DFT results

[MACE-MPA-0 (machine-learned potential)] ordered Ga₀.₅Al₀.₅As₀.₂₅Sb₀.₇₅ [Pm, no. 6]: wavenumber of the lowest-lying optical phonon at the Brillouin zone centre (negative if imaginary) = 49.71 cm-1
[SevenNet-l3i5 (machine-learned potential)] AcH₂ [Fm3̄m, no. 225], uniaxial strain ∥ [111]: -2.25% (remark: without LO-TO splitting): highest Γ-point phonon frequency = 934 cm-1
[PBEsol+D3(BJ)] matlockite-type BaFI [P4/nmm]: effective mass of electrons = 0.45 mₑ
[GGA-PBEsol] ordered Hf₀.₈Zr₀.₂N [I4/mmm, no. 139], (001) biaxial strain, ε = +1%: mean atomic volume = 12 Å3/atom
[LDA] Cs₂LiGaH₄F₂ [C2/m, no. 12], uniaxial strain ∥ [001]: -2%: strain energy Es = 1.424 meV per atom, uniaxial stress (+ tensile, − compressive) = -1.597 GPa
[PET-MAD-S 1.6 (machine-learned potential)] Sc4CN3 [Pm-3m]: E_f = -1.7 eV/atom
[PET-OMat-S (machine-learned potential)] ordered CdS₀.₅Se₀.₅ [C2/m, no. 12], (100) biaxial strain, ε = -0.75%: mean atomic volume = 22 Å3/atom
[PET-OMat-S (machine-learned potential)] TaTi₃Si₄ [Pmmm, no. 47]: mean atomic volume = 15 Å3/atom
[GGA-PBEsol] CsCl-type LaHg [Pm3̄m, no. 221]: density of states within about 0.2 eV of the Fermi energy = 1.355 states/eV per atom, Fermi-surface average of vF = 3.554 10⁵ m/s, melting temperature = 1449 K; vs measured: melting point = 1351 K (thermal analysis)
[MACE-MPA-0+D3(BJ) (machine-learned potential)] MgSn₅O₆ [P4mm, no. 99], (001) biaxial strain, ε = +1.2%: strain energy Es = 2.189 meV per atom, ⟨σ∥⟩ (tension positive) = 1.572 GPa
[GGA-PBE] GeSc₂Te₄ [I4̄m2, no. 119]: E_f = -0.8 eV/atom
[CHGNet 0.3.0 (machine-learned potential)] RuNi₂Cu₂ [C2/m, no. 12], (100) biaxial strain, ε = +3%: mean atomic volume = 12 Å3/atom
[GGA-PBE] AlInMnNi [P4/mmm], +3% biaxial strain in the (001) plane: mean atomic volume = 15 Å3/atom
[WC] Ni: DOS at the Fermi level = 1.662 states/eV per atom, Fermi-surface average of vF = 2.955 10⁵ m/s, DOS spin polarization near EF = -79.98 %, Hill shear modulus = 91.17 GPa, Young's modulus (Voigt–Reuss–Hill average) = 239.2 GPa, elastic stiffness coefficient c11 = 281.0 GPa; vs measured: shear modulus = 76 GPa (electroformed), Young's modulus = 210 GPa (approximate), C11 = 248.1 GPa (single crystal, 300 K)
[GGA-PBEsol] Zr₄C₃N [Pm3̄m, no. 221]: density ρ = 6.894 g/cm³, average nearest-neighbor distance ⟨dNN⟩ = 2.320 Å, unit cell dimension a = 4.641 Å, Zr-site bond length averaged over the 6 nearest neighbours = 2.320 Å
[GGA-PBE] alpha-CsCl [Pm3̄m, no. 221], (001) biaxial strain, ε = +1.5%: one-third of the trace of the high-frequency dielectric tensor = 2.703, direction-averaged n(0) = 1.644, ne − no = -0.003; vs measured: unstrained CsCl (Pm-3m): electronic permittivity = 2.6, refractive index = 1.64 (at 589.3 nm)
[GGA-PBEsol] Ba₂HfPbO₆ [P4/mmm, no. 123], (001) biaxial strain, ε = +0.75%: strain energy Es = 1.441 meV per atom, ⟨σ∥⟩ (tension positive) = 2.317 GPa
[GGA-PBEsol] Ag3Cu3SnSb [Pmm2]: density of states within about 0.2 eV of the Fermi energy = 0.216 states/eV per atom
[GGA-PBEsol] LuCuO2 [R-3m], at 1.5 GPa: mean atomic volume = 14 Å3/atom
[GW (G₀W₀@LDA)] SnO₂ [P4₂/nmc, no. 137], lattice fixed to that of ZrO₂: calculated lowest direct bandgap = 2.250 eV; vs measured: unstrained SnO2 (P42/mnm): band gap = 3.5 eV (approximate)
[GLLB-SC] ordered Sn₀.₅Ge₀.₅S [Pmn2₁, no. 31]: calculated bandgap energy = 1.4 eV
[GGA-PBEsol] TlInN₂ [P3m1, no. 156]: E_f = 0.4 eV/atom
[MACE-MPA-0 (machine-learned potential)] AuPdSnBi [P3m1, no. 156] (remark: without LO-TO splitting): highest Γ-point phonon frequency = 158 cm-1
[LDA (VWN)] BiTeCl [P6₃mc, no. 186], +1.6% (0001) biaxial strain, out-of-plane dimension fixed: calculated bandgap energy = 1.0 eV; vs measured: BiTeCl (P63mc): band gap = 0.77 eV (an absorption edge that doping may raise slightly, at 5 K, by infrared transmission, on thin flakes)
[LDA] ScI₃O₉ [P6₃, no. 173]: effective mass of electrons = 0.57 mₑ
[PBE0@PBE] AlAsO₄ [P3₁21, no. 152], (0001) biaxial strain, ε = +4.5%: calculated lowest direct bandgap = 6.713 eV
[GGA-PBEsol] TiVN2 [R-3m]: mean atomic volume = 9 Å3/atom
[r²SCAN] rock salt CsH [Fm3̄m, no. 225]: polycrystalline Poisson's ratio ν (Hill average) = 0.226, longitudinal sound velocity vl (polycrystalline) = 2.347 km/s, transverse acoustic velocity vT in polycrystalline form = 1.397 km/s, Debye temperature from elastic constants = 144.1 K
[PET-MAD-S 1.6 (machine-learned potential)] Cs₃TiF₇ [P4/mbm, no. 127], (001) biaxial strain, ε = -1.2%: mean atomic volume = 20 Å3/atom; vs measured: unstrained Cs3TiF7 (P4/mbm): volume = 20.60 Å³/atom (diffraction)
[GGA-PBEsol] Cs2K3AgO2Te [P-4m2]: mean atomic volume = 33 Å3/atom
[GGA-PBE] ScInN2 [P2/m] (remark: doubtful): harmonic mean of the directional hole effective masses = 0.601 mₑ
[r²SCAN] AuGa [Cmmm, no. 65] (remark: doubtful): Fermi-surface average of vF = 12.11 10⁵ m/s